GAM gives hafnon (hafnium orthosilicate) (+1% uniaxial strain along [001]) (remark: doubtful) a me* of 3.68 m_0.
DFT (PBEsol) gives Zn4BiSe2Cl in I4/mmm, no. 139 an E_form of -0.25 eV atom⁻¹.
HSE06 hybrid DFT predicts that CsMnSb in P4/nmm has a calculated direct gap Eg,dir of 1.451 eV, a hole effective mass (harmonic mean over directions) of 0.640 m_0 and a highest spin moment of any atom of 4.317 μ_B. In the lab, CsMnSb (P4/nmm) shows an ordered moment of 4.31 μB (powder, for Mn, 10 K, neutron diffraction).
SevenNet-l3i5 (machine-learned potential) predicts that Cd4OS3 in Pmn21, no. 31 (+3% uniaxial strain along [100]) has a volume of 23.7 A^3/atom.
DFT-LDA predicts that L12 Cu3Au in Pm-3m (remark: doubtful) has a Fermi velocity averaged over the Fermi surface of 8.614 10⁵ m/s.
PBEsol+SOC predicts that TiOsFeAl in F-43m, no. 216 has a net magnetization of 0.19 Bohr magnetons per atom.
TASK gives Cs4K2SbP in P-6m2, no. 187 (+2% uniaxial strain along [0001]) a calculated band-gap energy of 1.97 eV.
r2SCAN meta-GGA gives LaMn2GeSi in I4mm, no. 107 (no spin) (remark: doubtful: it includes the strain energy of another functional's geometry) a ΔE vs. FM start of 698.4 meV per Mn atom.
HSE06 hybrid DFT gives Rb4AgH5 in R-3m, no. 166 a calculated band-gap energy of 2.16 eV.
DFT-LDA predicts that C2H8ClNOGe in P-1, no. 2 (on the lattice of C2H8ClNOSi) has a calculated direct gap Eg,dir of 4.061 eV.
r2SCAN+rVV10 predicts that YInTa2O8 in P2, no. 3 has a calculated direct gap Eg,dir of 4.214 eV.
HISS predicts that MnFe2In in P4/mmm (remark: doubtful: it relaxed to a cell whose proportions differ from the given one's by over 8%) has a D(E) averaged from about 0.2 eV below to about 0.2 eV above EF of 0.369 states/eV per atom, a spin polarization near the Fermi level of -38.72 % and a highest spin moment of any atom of 4.245 μ_B.
PBEsol+DMFT predicts that IrCoNi2Al4 in Cm, no. 8 has a largest long-lived d-shell local moment in the paramagnetic state of 0.400 μ_B, a highest instantaneous on-site magnetic moment of the d electrons of 1.352 μ_B and a quasiparticle mass enhancement factor m*/mb of 1.393.
DFT (PBEsol) gives NaZnPbSb in F-43m a calculated band-gap energy of 0.00 eV.
r2SCAN meta-GGA predicts that Sr5Bi2OS in P4/mmm, no. 123 has a me* of 0.26 m_0.
HSE06+D3 gives Mg2Ga2S5 in P-3m1, no. 164 (+2% biaxial strain in the (0001) plane) a length of lattice vector a of 3.760 Å, a lattice constant c of 15.19 Å, a ρ of 3.111 g/cc, a mean NN distance of 2.352 Å, a shortest Mg–neighbor distance in the first coordination shell of 2.532 Å and a longest center-to-vertex distance in the Mg coordination polyhedron of 2.634 Å.
r2SCAN meta-GGA predicts that Hg7O3Cl2 in Pbcm, no. 57 (+2% biaxial strain in the (001) plane) has a calculated direct gap Eg,dir of 1.222 eV.
DFT-LDA gives MnCoZn2 in I4/mmm (at 9 GPa) an orbital moment m_orb of the most strongly magnetic element of 0.029 μ_B.
MACE-MPA-0 (machine-learned potential) gives Pt5NiAg4 in P4/mmm, no. 123 an incompressibility of 148 GPa.
SevenNet-l3i5 (machine-learned potential) predicts that HfZr2PdNi3Sb4 in Pm, no. 6 has a G_Hill of 27.87 GPa, a VRH-averaged elastic modulus E of 76.23 GPa, a νH of 0.367, a vL (polycrystal) of 3.912 km/s, a polycrystalline transverse sound velocity of 1.791 km/s and a θD^el of 222.7 K.
DFT (PBEsol) predicts that MoP2 in Cmc21 (-1.5% uniaxial strain along [100]) has a D(E) averaged from about 0.2 eV below to about 0.2 eV above EF of 0.158 states/eV per atom, a total energy per atom referenced to zero strain of 2.958 meV/atom and a uniaxial normal stress (compression negative) of -4.395 GPa.
HSE06 hybrid DFT predicts that Na7Ag5Sb4O16 in P2, no. 3 has a calculated direct gap Eg,dir of 2.379 eV.
HSE06 hybrid DFT predicts that Cs2PdHgBr6 in I4/mmm, no. 139 (-1% uniaxial strain along [100]) has a calculated band-gap energy of 2.52 eV.
PET-OMat-S (machine-learned potential) gives KLaO2 in P63/mmc, no. 194 (at 10 GPa) an incompressibility of 102 GPa.